First-principles data

Within DFT-PBEsol, tetragonal YRuZnSi2 (space group I-4m2) is found to have an elastic constant C33 of 220.1 GPa, an elastic constant C44 of 73.16 GPa, a Drude plasma energy (mean over directions) of 3.613 eV, a Drude plasma energy (in the basal plane) of 3.301 eV, a Drude plasma energy (along c) of 4.167 eV and a resistivity times mean free path, ρλ (mean over directions) of 13.25 10⁻¹⁶ Ω m².
Measurements on unstrained Ba2LaNbO6 (C2/m) find a volume of 15.61 Å³/atom (300 K, diffraction). Within r²SCAN+rVV10, tetragonal Ba2LaNbO6 (space group I4/m) (+0.8% uniaxial strain along [100]) is found to have a volume of 16.1 Å³/atom.
cubic Zn4N (space group Pm-3m) was studied in DFT-HSE06, where its volume equals 14.3 Å³/atom.
hexagonal MgMoN2 (space group P63/mmc) (+4.5% biaxial strain in the (10-10) plane, other dimensions held) was studied in DD-r²SCANH, where its computed band gap equals 1.19 eV.
CdZn3SSe3 (space group Cm) was studied in DFT-HSE06, where its mean distance from the Cd site to its 4 nearest neighbours equals 2.604 Å.
Within DFT-PBEsol, TiSi3C4 (space group P-4m2) (at 4 GPa) is found to have a lowest optical phonon at the zone centre (negative if imaginary) of 173.0 cm⁻¹, a mean lattice thermal conductivity at 300 K of 118.6 W/(m K), a lattice thermal conductivity across the c axis at 300 K of 151.4 W/(m K), a lattice thermal conductivity along the c axis at 300 K of 53.09 W/(m K) and a mean lattice thermal conductivity at 300 K with a single isotope of each element of 132.6 W/(m K).
cubic LaCu4In (space group F-43m) was studied in vdW-DF3-opt1 (remark: without LO-TO splitting), where its highest zone-center phonon frequency equals 226 cm-1.
Within DFT (LDA), hexagonal Mg2ZrZn6 (space group P6/mmm) is found to have a formation energy of -0.18 eV/atom.
Experiment gives LiO (P63/mmc) at ambient pressure a volume of 8.37 Å³/atom (diffraction). Within DFT-PBEsol, LiO (space group P-6m2) (at 8 GPa) is found to have a volume of 7.5 Å³/atom.
B20 PtAl (-1.6% biaxial strain in the (111) plane) was studied in EAM (force field), where its volume equals 15.2 Å³/atom.
Within DFT-PBEsol, hexagonal Ti4GaB2S (space group P-6m2) (remark: without LO-TO splitting) is found to have a highest zone-center phonon frequency of 607 cm-1.
Within DFT-PBEsol, orthorhombic V3Zn (space group Cmmm) is found to have a volume of 13.0 Å³/atom.
Within r²SCAN+D3(BJ), monoclinic AgGaP2S6 (space group C2) is found to have a mean electron effective mass of 0.38 m_e.
Within rVV10, orthorhombic TaVSn (space group Imma) (on the lattice of TaVGa) is found to have a density of states within about 0.2 eV of the Fermi level of 0.726 states/eV per atom.
tetragonal ZrTaPt (space group P4/nmm) was studied in PET-OMat-S (machine-learned potential), where its lowest optical phonon at the zone centre (negative if imaginary) equals 59.47 cm⁻¹.
Within PET-MAD-S 1.6+D3(BJ) (machine-learned potential), ScInGa2N4 (space group P2/m) is found to have a volume of 10.5 Å³/atom.
tetragonal AgZnVO4 (space group I-4) (+1.6% biaxial strain in the (100) plane, other dimensions held) was studied in HISS, where its computed smallest direct gap equals 5.010 eV, its energy relative to the unstrained cell equals 3.346 meV/atom and its mean in-plane stress, positive in tension equals 2.095 GPa.
Within r²SCAN+D3(BJ), TaWV2S8 (space group Pmm2) (+0.8% biaxial strain in the (010) plane) is found to have a net magnetic moment of 0.22 μB/atom.
orthorhombic GaAlAsSb (space group Pmm2) (at 4.5 GPa) was studied in DFT-r2SCAN, where its computed band gap equals 0.56 eV.
rhombohedral Ba3Sc4O9 (space group R-3m) was studied in SevenNet-l3i5 (machine-learned potential), where its formation energy equals -3.22 eV/atom.
SrCaI3Br (space group C2/m) was studied in MACE-MPA-0+D3(BJ) (machine-learned potential), where its formation energy equals -2.11 eV/atom.
Within DFT-PBEsol, tetragonal Rh2ZnIn (space group P4/mmm) is found to have a density of states within about 0.2 eV of the Fermi level of 0.324 states/eV per atom and a mean Fermi velocity of 6.064 10⁵ m/s.
Within SCAN, orthorhombic NbCu2 (space group Immm) is found to have a formation energy of 0.12 eV/atom.
Within DFT-PBEsol, Pb2CdSn2S5 (space group R-3m) (+0.75% biaxial strain in the (0001) plane) is found to have a volume of 23.8 Å³/atom.